Compound  Space group  Case  Functional  Result  observed
MoAs  P6̄m2  -  DFT-r2SCAN  lattice parameter along the a axis 3.349 Å; unit-cell parameter c 3.324 Å; density 8.788 g cm⁻³; mean nearest-neighbor separation 2.550 Å; mean As–neighbor distance (6 nearest neighbors) 2.550 Å  -
ZnVSe₂  P4̄m2  constrained to the VMnSe₂ lattice  MS-B86bl  computed energy gap 0.00 eV  -
ordered IrAsTe₀.₂₅Se₀.₇₅  R3  -  vdW-DF2  volume per atom 20.8 A^3/atom  -
Cu₂MgGeSe₃Te  Cm  constrained to the MgCu₂SiSe₃Te lattice  DFT-r2SCAN  mean nearest-neighbor separation 2.431 Å; ⟨d⟩ from the Ge site to its 4 NNs 2.442 Å  -
Zn₄NiSc  P6̄m2  constrained to the YNiZn₄ lattice  DFT-PBEsol  ρ_ph(300 K) in the ab plane 58.71 μΩ-cm; c-axis resistivity due to electron-phonon scattering at 300 K 34.29 μΩ-cm; electron-phonon coupling constant λ 0.850; electronic mean free path at T = 300 K 3.153 nm  -
CdHg₂STe₂  Cm  -  DFT-r2SCAN  first-shell ⟨d⟩ at the Cd site 2.534 Å  -
NiCoFe₄  P2/m  -  DFT-HSE06  DOS within ~0.4 eV of E_F 0.358 states/eV per atom; spin polarization near the Fermi level -37.87 %; highest spin moment of any atom 3.318 μ_B  -
ZrMgF₆  Fm3̄m  -  G0W0+BSE  binding energy of the first direct exciton 3.655 eV; lowest bright exciton energy 8.861 eV; refractive index at 589 nm including excitonic effects 1.413  -
SnAl₂Ni₃  P3̄m1  -  DFT-PBEsol  stiffness matrix element C33 220.1 GPa; stiffness matrix element C44 46.07 GPa; ν_VRH 0.361; polycrystalline longitudinal sound velocity 5.508 km/s; v_t (polycrystal) 2.572 km/s; Debye temperature derived from elastic moduli 367.6 K  -
Ni3InSnSe2  R-3m  -  PET-OMat-S (machine-learned potential)  stiffness matrix element C44 40.85 GPa; ν_VRH 0.305; polycrystalline longitudinal sound velocity 4.028 km/s; v_t (polycrystal) 2.132 km/s; Debye temperature derived from elastic moduli 273.4 K  -
Heusler SnPd₂Sc  -  -  DFT-PBEsol  volume per atom 17.1 A^3/atom  volume = 17.19 Å³/atom (diffraction)
MoMg₃O₆  R3  -  DFT-PBEsol  min. optical phonon freq. at Γ (imag. as negative) 195.9 1/cm; relative permittivity ε_r (electronic contribution, averaged over directions) 4.670; isotropically averaged refractive index n(λ → ∞) 2.161; Δn (n_e − n_o) -0.020  -
PtSrP₂  P2/m  -  DFT-PBEsol  computed energy gap 0.00 eV  -
B3N2As  I-4m2  +0.75% uniaxial strain along [110]  DFT-HSE06  computed E_g (direct) 1.991 eV  -
NiCoAs  P6̄2m  -  TM  DOS within ~0.4 eV of E_F 0.821 states/eV per atom  -
ordered SnSe₀.₂Te₀.₈  R3̄m  -  r²SCAN+SOC  volume per atom 31.2 A^3/atom  -
ZnPbCs₂F₆  Fm3̄m  -  HSE06+BSE  binding energy of the first direct exciton 1.181 eV; lowest bright exciton energy 5.498 eV; refractive index at 589 nm including excitonic effects 1.763  -
V₂Ba₃O₈  R3̄m  uniaxial strain ∥ [11̄00]: -1.5%  DFT-HSE06  computed energy gap 5.37 eV  unstrained V2Ba3O8 (R-3m): band gap = 3.8 eV (powder, diffuse reflectance)
Ge₂N₂O  Cmc2₁  -  DFT-r2SCAN  maximum phonon frequency at Γ (simulation cell) 912.9 1/cm  -
CuPtTa  P6̄m2  -  DFT-HSE06  computed energy gap 0.00 eV  -
antiperovskite Sc3InN  Pm-3m  -  DFT-PBEsol  volume per atom 17.2 A^3/atom  volume = 17.60 Å³/atom (diffraction)
Al₃Ag₂Y  P6/mmm  -  DFT-PBEsol  stiffness matrix element C33 203.0 GPa; stiffness matrix element C44 62.07 GPa; ν_VRH 0.242; polycrystalline longitudinal sound velocity 5.587 km/s; v_t (polycrystal) 3.259 km/s; Debye temperature derived from elastic moduli 408.2 K  -
NiCo₃AgNb  R3m  +0.75% biaxial strain parallel to (0001)  DFT-r2SCAN  DOS within ~0.2 eV of E_F 0.836 states/eV per atom; spin polarization near the Fermi level -34.09 %; highest spin moment of any atom 1.672 μ_B; strain energy per atom 1.851 meV per atom; average in-plane stress (σ_xx + σ_yy)/2 (tensile > 0) 2.965 GPa  -
CuPN2  I-42d  -  PET-OMAD-S (machine-learned potential)  G_H 96.97 GPa; E_VRH 253.3 GPa; stiffness matrix element C11 299.8 GPa; stiffness matrix element C12 165.4 GPa; stiffness matrix element C13 174.7 GPa; stiffness matrix element C33 337.5 GPa  -
CoRbSe₂  I4̄m2  -  DFT-PBEsol  min. optical phonon freq. at Γ (imag. as negative) 83.56 1/cm  -
RuCoAl  Cmcm  +1.6% biaxial strain in the (001) plane  DFT-HSE06  computed energy gap 0.00 eV  -
In₃Al₃P₅Bi  P3m1  -  DFT-r2SCAN  formation enthalpy -0.38 eV/atom  -
Pd₅YSi  P4/mmm  -  DFT-r2SCAN  lattice parameter along the a axis 4.011 Å; unit-cell parameter c 7.097 Å; density 9.441 g cm⁻³; mean nearest-neighbor separation 2.561 Å  -
ordered FrTlI₁.₅Br₀.₅  Pm  uniaxial strain ∥ [001]: +1%  DFT-HSE06  distance from thallium to the furthest atom in its first coordination sphere 3.675 Å  -
PdMo  Pmma  -  PET-OMAD-S (machine-learned potential)  bulk modulus 249 GPa  -
AlPt₂TiLa  I4̄m2  -  MACE-MPA-0 (machine-learned potential)  G_H 24.59 GPa; E_VRH 68.58 GPa; stiffness matrix element C11 142.6 GPa; stiffness matrix element C12 88.49 GPa; stiffness matrix element C13 95.91 GPa; stiffness matrix element C33 128.4 GPa  -
LaLi₂NaSb₂  P3̄m1  -  DFT-r2SCAN  hole effective mass (harmonic mean over directions) 0.332 m0  -